Q: What does PBE+D3(BJ) give for a 2D sheet of WSSe in P3̄m1, #164 (N = 4 layers)?
A: The mean distance to the nearest neighbour is 2.453 Å, the height between the outermost atoms is 21.94 Å and the mean spacing of the layers is 6.205 Å.

Q: What does r²SCAN+D3(BJ)-ATM give for boron replacing carbon (site 3 of 4) in ordered SnSi₁.₅Ge₀.₅C₂ in Cm, #8 (1/12 substitution)?
A: The density of states within about 0.4 eV of the Fermi level is 0.046 states/eV per atom.

Task: estimate the PET-OMAD-S (machine-learned potential) result for Nb₆AsP₅ in Imm2, #44.
Answer: shear modulus (Hill average) 90.63 GPa, Young's modulus (Hill average) 231.6 GPa, Poisson's ratio (Hill average) 0.278, longitudinal speed of sound in a polycrystal 6.545 km/s, transverse speed of sound in a polycrystal 3.631 km/s and elastic Debye temperature 479.4 K

Q: What does GGA-PBEsol give for α-ZrSi in Pnma?
A: The lattice constant a is 6.949 Å, the lattice constant b is 3.774 Å, the lattice constant c is 5.280 Å, the density is 5.723 g/cm³, the mean distance to the nearest neighbour is 2.589 Å and the shortest distance between two atoms is 2.458 Å.
Experimentally, it has a = 6.968, b = 3.778, c = 5.291 Å (diffraction, on the paper's own axes) and a density of 5.56 g/cm³ (B27 orthorhombic).

Task: estimate the SevenNet-0 (machine-learned potential) result for the (101̄0) surface of BiMn in P6₃/mmc, #194 (7.5 Å slab).
Answer: surface energy 0.6 J/m²

Task: estimate the PBE+D3(BJ) result for a 2D sheet of CuSe in Pmmn, #59 (N = 3 layers).
Answer: cleavage energy 0.6 J/m²

Task: estimate the r2SCAN meta-GGA result for nickel replacing cobalt in CoTe₂ in Pnnm, #58 (1/8 substitution).
Answer: substitution energy -0.2 eV

Task: estimate the GGA-PBE result for the (110) surface of CdTe (4.7 Å slab).
Answer: ionization potential 5.4 eV
Measurements on it find an ionisation energy of 5.78 eV ((110) face).

Task: estimate the GGA-PBEsol result for SrCu2N2 in P2/m.
Answer: volume 14 Å³ per atom

Task: estimate the rVV10 result for ordered W₀.₅Mo₀.₅TeS in P3m1, #156.
Answer: volume 22 Å³ per atom

Task: estimate the rev-vdW-DF2 result for a sheet of HfPt3Se4Te4 in P3m1 (1 layer) (remark: doubtful).
Answer: ionization potential 5.5 eV

Q: What does GGA-PBEsol give for the (010) surface of ordered Sc₀.₇₅Al₀.₂₅N in C2/m, #12 (7.7 Å slab)?
A: The calculated band gap is 0.6 eV.

Q: What does HSE06 hybrid DFT give for the (10-10) surface of MgZnSe2 in P63mc (10.8 Å film)?
A: The ionization potential is 6.4 eV.

Q: What does GGA-PBE give for tin replacing phosphorus in ordered InAs₀.₂₅P₀.₇₅ in P4̄3m, #215 (1/12 substitution)?
A: The substitution energy is 1.5 eV.

Q: What does r2SCAN meta-GGA give for the (001) surface of WCoP in Pnma, #62 (6.7 Å slab) (remark: doubtful: it includes the strain energy of another functional's geometry)?
A: The surface energy is 2.6 J/m².

Q: What does GGA-PBE give for the (001) surface of rock-salt ScBi in Fm-3m (14.9 Å film) (remark: doubtful: it includes the strain energy of another functional's geometry)?
A: The surface energy is 0.4 J/m².

Task: estimate the GGA-PBEsol result for the (010) surface of ordered In₀.₅Ga₀.₅AlS₃ in Cm, #8 (7.4 Å slab).
Answer: surface energy 0.5 J/m²

Q: What does GGA-PBEsol give for antimony replacing selenium in MnSe in R3̄m, #166 (1/14 substitution)?
A: The lattice constant a is 3.766 Å, the lattice constant c is 9.151 Å, the mean distance from the doped site to its 6 nearest neighbours is 2.731 Å and the change in volume per atom is 0.440 %.

Task: estimate the GGA-PBEsol result for a sheet of TiBr3 (remark: doubtful).
Answer: density of states within about 0.4 eV of the Fermi level 0.763 states/eV per atom and spin polarisation near the Fermi level 97.11 %

Task: estimate the GGA-PBE result for a neutral lithium interstitial defect in zinc-blende ScN (32-atom cell, N-rich growth conditions).
Answer: defect formation energy 0.4 eV

Q: What does GGA-PBEsol give for iron replacing nickel in breithauptite (NiSb) in P6₃/mmc, #194 (6.25% Fe-doped)?
A: The lattice constant a is 3.910 Å, the lattice constant c is 5.076 Å, the mean distance from the doped site to its 8 nearest neighbours is 2.564 Å and the change in volume per atom is -0.224 %.

Q: What does GGA-PBEsol give for the (101̄0) surface of ZnO (8.5 Å slab)?
A: The ionization potential is 6.0 eV.
Experimentally, it has an ionisation energy of 8 eV ((10-10) face).

Q: What does r2SCAN meta-GGA give for the (100) surface of ordered MoAs₀.₅P₀.₅ in Pmn2₁, #31 (6.6 Å slab)?
A: The work function is 4.4 eV.

Task: estimate the GGA-PBEsol result for vanadium replacing titanium in rhombohedral perovskite TiBaO₃ (1-in-7 doping, with -3% equibiaxial strain parallel to (0001)).
Answer: net spin moment of the cell 0.924 μB and largest spin moment on one atom 0.479 μB